PbSnO3 (space group I4/mcm, No. 140), (001)-plane biaxial strain: -1.5%; r²SCAN; volume 13.3 Å³/atom; vs experiment: unstrained PbSnO3 (Fd-3m): volume = 15.39 Å³/atom (diffraction)
LaNi2S4 (space group I41/a, No. 88); HSE06; volume 19.4 Å³/atom
VS2 (space group Fmm2, No. 42); LDA (remark: doubtful); volume 15.7 Å³/atom
SnGeCSi5 (space group P222, No. 16); PBEsol; volume 18.9 Å³/atom
ordered Mo0.5W0.5N2 (space group P-6m2, No. 187), (11-20)-plane biaxial strain: +2%; PBEsol; volume 9.6 Å³/atom
Nb2CrAg (space group P4/mmm, No. 123); PBEsol; volume 16.0 Å³/atom
ZnGeSb (space group P-3m1); vdW-DF2; volume 31.2 Å³/atom
CoPd2Ni9 (space group P4/mmm, No. 123); PBEsol; volume 11.1 Å³/atom
Rh2CoPtAl4 (space group R-3m, No. 166), (0001)-plane biaxial strain: -2%; HSE06 (remark: doubtful); volume 12.9 Å³/atom
Cs2SnBrCl3I2 (space group Aem2, No. 39); PBEsol; volume 36.6 Å³/atom
HgPbZnCdS4 (space group Cm, No. 8); PET-OMAD-S (machine-learned potential); volume 24.7 Å³/atom
VPd3 (space group P63/mmc, No. 194); PBEsol; volume 14.1 Å³/atom; vs experiment: VPd3 (I4/mmm): volume = 14.34 Å³/atom (diffraction)
MnIr3Al2 (space group P4/mmm); PBEsol (remark: not the ground state); volume 13.5 Å³/atom
Fe13Ge3 (space group Pm-3m, No. 221), (001)-plane biaxial strain: +1.5%; MACE-MPA-0 (machine-learned potential); volume 12.1 Å³/atom
C6H22N2O6P2 (space group P21/c, No. 14); r²SCAN+D3(BJ); volume 8.1 Å³/atom; vs experiment: volume = 8.55 Å³/atom (183 K, diffraction)
Ba2Al3InO8 (space group P3); HSE06; volume 15.9 Å³/atom
HfTi3C2N2 (space group Pmmm, No. 47), (001)-plane biaxial strain: -0.5%; PBEsol; volume 10.2 Å³/atom
V4TiC5 (space group R-3m, No. 166), 6 GPa; r²SCAN; volume 9.0 Å³/atom
Zr7AlN2 (space group Fm-3m, No. 225); PBEsol; volume 17.9 Å³/atom
Ru3Ni2Al5 (space group P2/m, No. 10), (001)-plane biaxial strain: +1.5%; PBEsol; volume 12.9 Å³/atom
Zr4N3 (space group R3m, No. 160), (0001)-plane biaxial strain: -1.6%; PBEsol; volume 13.2 Å³/atom
NbCu3Al2 (space group P63/mmc, No. 194); HSE06; volume 13.9 Å³/atom
KNaCdSnS4 (space group I-4, No. 82); HSE06; volume 27.4 Å³/atom
GaAl2Sb3 (space group P63mc, No. 186); PBEsol; volume 28.9 Å³/atom
ordered PtSe1.2Te0.8 (space group P-3m1, No. 164), +0.75% uniaxial deformation along [1-100]; r²SCAN+D3(BJ); volume 22.2 Å³/atom
NaCu3Te2 (space group R-3m); r²SCAN (remark: doubtful: this method may have relaxed the cell to another structure than the given one); volume 20.6 Å³/atom
TaNb2MoS8 (space group Pmm2, No. 25), +1% uniaxial deformation along [100]; r²SCAN+D3(BJ); volume 19.2 Å³/atom
GaGeBi2 (space group Fm-3m, No. 225); rMS-RPBEl; volume 24.7 Å³/atom
TiHf2NbO8 (space group Cm, No. 8), +1.2% uniaxial deformation along [001]; PBEsol; volume 13.0 Å³/atom
Nb3Se (space group Pm-3n, No. 223); HSE06; volume 16.7 Å³/atom
K2LiGaF6 (space group Fm-3m, No. 225); HSE06; volume 12.8 Å³/atom
Mg2Cd2S3Se (space group Cmm2, No. 35); PBEsol; volume 24.4 Å³/atom